[HSE06@PBE] MgTe (110) (#216), thickness t = 9.2 Å: theoretical band gap = 3.3 eV; vs measured: bulk MgTe (F-43m): band gap = 3.5 eV (quoted in the Experimental column of Table 1)
[DFT (PBE)] RhPtO4 (Cmmm), (010) surface, 9.6 Å film: theoretical band gap = 0.0 eV
[r²SCAN+D3(BJ)] Mg2SnS3 (10-10) (#164), thickness t = 9.8 Å: theoretical band gap = 1.3 eV
[DFT (PBE)] FeNiB2 (010) (#26), thickness t = 7.9 Å (remark: doubtful): theoretical band gap = 0.0 eV
[r²SCAN+D3(BJ)] CdCl2 (R-3m), sheet, 4 layers: theoretical band gap = 4.3 eV; vs measured: bulk CdCl2 (R-3m): band gap = 6.4 eV (single crystal, near-normal-incidence reflectance)
[HSE06 hybrid DFT] Bi2Sb2Se3Te3 (#8): theoretical band gap = 0.4 eV
[HSE06 hybrid DFT] BN (#187), two-dimensional crystal, 1 monolayer: theoretical band gap = 5.7 eV; vs measured: BN (P-6m2): optical gap = 6.15 eV (nanostructure, 1 layer, 4 K, deep-UV reflectance contrast)
[HSE06 hybrid DFT] LiCu2VS4 (#111): theoretical band gap = 1.9 eV
[PBE+D3(BJ)] Al2GaP2As (11-20) (#156), thickness t = 7.9 Å: theoretical band gap = 1.3 eV
[PBE0] MgCdZn2S4 (#8): theoretical band gap = 3.9 eV
[PBE0] Al6Sb2PAs3 (#8): theoretical band gap = 2.5 eV
[HSE06@PBE] 1T-SnSSe, two-dimensional crystal, 4L: theoretical band gap = 1.1 eV; vs measured: SnSSe (alloy, P-3m1): band gap = 1.59 eV (nanostructure, diffuse reflectance)
[DFT (PBEsol)] FeNi6 (#12): theoretical band gap = 0.0 eV
[PBE0@PBE] AlNO4 (I-4), (100) surface, 9.2 Å film: theoretical band gap = 5.6 eV
[DFT-LDA] RhAl, (110)-oriented film, thickness ≈ 8 Å: theoretical band gap = 0.0 eV
[HSE06 hybrid DFT] HfSiO4 (#141): theoretical band gap = 7.1 eV; vs measured: HfSiO4 (amorphous): band gap = 6.0 eV
[DFT-LDA] Pd2AsP3 (#1): theoretical band gap = 0.4 eV
[HSE06 hybrid DFT] YSc2AlN4 (010) (#8), thickness t = 6.3 Å: theoretical band gap = 2.5 eV
[HSE06 hybrid DFT] CdHg2SeTe2 (#156): theoretical band gap = 0.2 eV
[PBE+D3(BJ)] WS2 (#194), two-dimensional crystal, 3L: theoretical band gap = 1.1 eV; vs measured: WS2 (monolayer, P63/mmc): band gap = 2.41 eV (monolayer, 20 K, reflectance contrast spectroscopy)
[r2SCAN meta-GGA] CdSn2O3 (#12): theoretical band gap = 1.4 eV
[r2SCAN meta-GGA] TaNbSe5 (#10): theoretical band gap = 0.3 eV
[HSE06 hybrid DFT] Cs2Ni2PdSe4 (#12): theoretical band gap = 1.8 eV
[HSE06@PBE] InGaS3 (11-20) (#161), thickness t = 12.7 Å: theoretical band gap = 2.4 eV; vs measured: bulk InGaS3 (P61): band gap = 2.73 eV (imaging spectroscopic ellipsometry)